Li5Fe3Ti2O10 [No. 1]; r2SCAN+U; site magnetic moment (max.) 3.94 μ_B; spontaneous magnetization 0.00 T; E(lowest non-FM order) − E(FM) -21 meV per magnetic atom
Mn2CoB2 [P4/mbm]; r2SCAN+rVV10; site magnetic moment (max.) 2.76 μ_B; spontaneous magnetization 1.79 T; magnitude of the spin polarization at the Fermi level 52 %; E(lowest non-FM order) − E(FM) 93 meV per magnetic atom
B2 ZrCo [Pm-3m]; r²SCAN; site magnetic moment (max.) 1.50 μ_B; spontaneous magnetization 0.35 T; magnitude of the spin polarization at the Fermi level 56 %; E(lowest non-FM order) − E(FM) 17 meV per magnetic atom
CoIr3 [No. 139]; r²SCAN; site magnetic moment (max.) 2.08 μ_B; spontaneous magnetization 0.57 T; magnitude of the spin polarization at the Fermi level 22 %; E(lowest non-FM order) − E(FM) 5 meV per magnetic atom
CrTiSbO6 [P42nm]; HSE; site magnetic moment (max.) 2.45 μ_B; spontaneous magnetization 0.00 T; E(lowest non-FM order) − E(FM) -3 meV per magnetic atom
C15 ZrZn2 [No. 227]; r²SCAN; site magnetic moment (max.) 0.70 μ_B; spontaneous magnetization 0.26 T; magnitude of the spin polarization at the Fermi level 12 %; E(lowest non-FM order) − E(FM) 51 meV per magnetic atom; vs expt.: saturation magnetisation 0.04 T
Y2Fe3Al [No. 166]; r²SCAN; site magnetic moment (max.) 2.59 μ_B; spontaneous magnetization 0.00 T; magnitude of the spin polarization at the Fermi level 0.00 %; E(lowest non-FM order) − E(FM) -83 meV per magnetic atom
olivine-type CaMnGeO4; HSE; site magnetic moment (max.) 4.29 μ_B; spontaneous magnetization 0.00 T; E(lowest non-FM order) − E(FM) -7 meV per magnetic atom
MoFe2 Laves phase [No. 194]; r²SCAN; site magnetic moment (max.) 2.72 μ_B; spontaneous magnetization 1.60 T; magnitude of the spin polarization at the Fermi level 0.00 %; E(lowest non-FM order) − E(FM) 23 meV per magnetic atom
GdPt2Sn [No. 194]; r²SCAN (remark: the magnetic order is undecided); site magnetic moment (max.) 7.06 μ_B; spontaneous magnetization 1.02 T; magnitude of the spin polarization at the Fermi level 5 %; E(lowest non-FM order) − E(FM) 1 meV per magnetic atom
6H-SrMnO3 [P63/mmc]; r2SCAN+U; site magnetic moment (max.) 2.51 μ_B; spontaneous magnetization 0.00 T; E(lowest non-FM order) − E(FM) -66 meV per magnetic atom; vs expt.: SrMnO3 (Pm-3m): ordered moment 2.6 μB (for Mn, 77 K, neutron diffraction)
FeCr4Sn3(PO4)8 [No. 8]; r2SCAN+U (remark: the magnetic order is undecided); site magnetic moment (max.) 3.40 μ_B; spontaneous magnetization 0.21 T; magnitude of the spin polarization at the Fermi level 100 %; E(lowest non-FM order) − E(FM) -4 meV per magnetic atom
La2FeCrO6 [No. 14]; r2SCAN+U; site magnetic moment (max.) 3.97 μ_B; spontaneous magnetization 0.19 T; E(lowest non-FM order) − E(FM) -24 meV per magnetic atom
Sr16AlGe7O32 [P1]; r2SCANh (remark: the magnetic order is undecided); site magnetic moment (max.) 0.59 μ_B; spontaneous magnetization 0.01 T
Co2(PO4)F [No. 9]; r2SCAN+U; site magnetic moment (max.) 2.64 μ_B; spontaneous magnetization 0.00 T; E(lowest non-FM order) − E(FM) -6.2 meV per magnetic atom
BaCu3Sn4O12 [Im-3]; r2SCAN+U; site magnetic moment (max.) 0.71 μ_B; spontaneous magnetization 0.15 T; E(lowest non-FM order) − E(FM) 1 meV per magnetic atom
NiPd3 [No. 139]; r²SCAN; site magnetic moment (max.) 1.11 μ_B; spontaneous magnetization 0.40 T; magnitude of the spin polarization at the Fermi level 75 %; E(lowest non-FM order) − E(FM) 35 meV per magnetic atom
IrW23N48 [C222]; r²SCAN (remark: the magnetic order is undecided); site magnetic moment (max.) 0.14 μ_B; spontaneous magnetization 0.01 T; magnitude of the spin polarization at the Fermi level 63 %; E(lowest non-FM order) − E(FM) 0.0 meV per magnetic atom
MgVO3 [Cmcm]; HSE (remark: the magnetic order is undecided); site magnetic moment (max.) 0.71 μ_B; spontaneous magnetization 0.00 T; E(lowest non-FM order) − E(FM) -1 meV per magnetic atom
NbIrZn [F-43m]; r²SCAN; site magnetic moment (max.) 0.53 μ_B; spontaneous magnetization 0.23 T; magnitude of the spin polarization at the Fermi level 2 %; E(lowest non-FM order) − E(FM) 18 meV per magnetic atom
Sr5Cr5O14 [R-3m]; r²SCAN; site magnetic moment (max.) 2.25 μ_B; spontaneous magnetization 0.00 T; magnitude of the spin polarization at the Fermi level 92 %; E(lowest non-FM order) − E(FM) -81 meV per magnetic atom
Ag8OsV7F48 [No. 148]; r²SCAN (remark: the magnetic order is undecided); site magnetic moment (max.) 1.40 μ_B; spontaneous magnetization 0.04 T; E(lowest non-FM order) − E(FM) 0.0 meV per magnetic atom
MnAl2Ge [No. 63]; r²SCAN; site magnetic moment (max.) 1.91 μ_B; spontaneous magnetization 0.00 T; magnitude of the spin polarization at the Fermi level 0.00 %; E(lowest non-FM order) − E(FM) -146 meV per magnetic atom
Ta2Ni3Ge [P63/mmc]; r²SCAN; site magnetic moment (max.) 0.59 μ_B; spontaneous magnetization 0.44 T; magnitude of the spin polarization at the Fermi level 3 %; E(lowest non-FM order) − E(FM) 20 meV per magnetic atom